First-principles data

1. HfGaGe (No. 63), (131)-oriented surface: r2SCAN meta-GGA adsorption energy of whole CH4 in r2SCAN -0.22 eV
2. K2ThO3 (No. 15): r2SCAN meta-GGA bulk modulus 62 GPa
3. Y7Zr8IrN16 (No. 2): r2SCAN meta-GGA largest atomic moment 1.34 μB, magnetisation 0.00 T, size of the spin polarisation at Fermi level 0.00 %, lead of parallel spins over the best other order -9.3 meV per magnetic atom
4. BaIn2P2 (No. 194): r2SCAN meta-GGA volume 28 Å³ per atom [experiment: BaIn2P2 (P21/m): volume = 26.92 Å³/atom (90 K, diffraction)]
5. Mg2GeSiN4 (No. 31), ruthenium on the silicon site (Ru_Si): r²SCAN, against HSE06's band edges defect's donor level, below the conduction-band bottom 1.82 eV, defect's acceptor level, above the valence-band top 3.44 eV, defect's deepest level, from the nearer band edge 1.82 eV
6. Sr5Sn2P6 (No. 55): r2SCAN meta-GGA net magnetic moment 0.0 μB per atom
7. Mg3WN4 (No. 31): r2SCAN meta-GGA depth of the self-trapped electron's level 1.06 eV, electron self-trapping energy 0.37 eV, self-trapping energy of an electron on a metal or metalloid 0.37 eV
8. La4PtO8 (C2/m), (010) surface: r²SCAN+U+rVV10 surface energy 1.2 J/m²
9. MnGa4 (No. 229), (110)-oriented surface: r2SCAN meta-GGA surface energy 1.3 J/m²
10. Cs3In2Cl9 (No. 167): HSE06 hybrid DFT calculated band gap 5.0 eV
11. Zr2Fe3Al (No. 194), (10-11)-oriented surface: r2SCAN meta-GGA surface energy 2.3 J/m²
12. chromium sesquioxide (No. 167): r²SCAN+U calculated least direct gap 3.10 eV [experiment: Cr2O3 (corundum, R-3c): smallest direct gap = 3.2 eV (film, 300 K, UV-Vis-IR absorption)]
13. PbMg7Hg8O16 (No. 12): r²SCANh net magnetic moment 0.0 μB per atom
14. Mg2MnIr5B2 (P4/mbm), (100) surface: r2SCAN meta-GGA adsorption energy of H by r2SCAN -1.09 eV, adsorption energy of CO by r2SCAN -2.846 eV, adsorption energy of H less that of CO by r2SCAN 1.76 eV
15. MgZnSn2O6 (No. 146): r²SCAN, Reuss's bound at 300 K Reuss bulk modulus at 300 K by r2SCAN 153.5 GPa
16. RuBe8Ge3Si4P16 (No. 82): r2SCAN meta-GGA net magnetic moment 0.0 μB per atom
17. Li4OI2 (No. 139): the RPA on parting layers (on PBEsol's orbitals, with r²SCAN+rVV10's spacing and relaxation) exfoliation energy by the RPA 11.9 meV/Å²
18. Nb3Zn2N (No. 213): r2SCAN meta-GGA volume 14 Å³ per atom
19. Tb5As4Te (No. 71): r2SCAN meta-GGA formation energy -1.8 eV per atom
20. In2TeS5 (No. 1): DD-r²SCANH with spin-orbit coupling calculated band gap 2.8 eV
21. L10 PdZn (No. 123), (112)-oriented surface: r2SCAN meta-GGA surface energy 1.6 J/m²
22. HfV2O6 (No. 12): r²SCAN+U energy of a vacancy of O in a face 4.71 eV
23. HoSb (Fm-3m): r2SCAN meta-GGA shear modulus 42 GPa, Young's modulus 105 GPa
24. Y2Mn2O7 (Fd-3m), (110) surface: r²SCAN+rVV10 (remark: may be polar) surface energy 1.8 J/m²
25. Li2SrSiS4 (No. 121): r2SCAN meta-GGA volume 20 Å³ per atom
26. chalcopyrite GaAlAs2: HSE06 hybrid DFT calculated band gap 2.1 eV
27. Ti3GaAl2 (No. 164): r2SCAN meta-GGA volume 16 Å³ per atom
28. LiMn2Ni9 (No. 123): r2SCAN meta-GGA formation energy -0.1 eV per atom
29. Hg3BeSe4 (No. 121): HSE06 with spin-orbit coupling where it matters, averaged at 300 K, over all directions mean hole mass in HSE06 0.61 mₑ
30. Lu7Ru2Te2 (No. 44): r2SCAN meta-GGA bulk modulus 73 GPa
31. indium(III) molybdate (No. 60), hydrogen interstitial (H_i): r2SCAN meta-GGA binding energy of one added H atom -0.77 eV, volume that one added H atom takes up -41.0 Å³, change of the cell's net moment with one H atom added 1 μB
32. potassium calcium triiodide (No. 63): HSE06 hybrid DFT calculated band gap 4.7 eV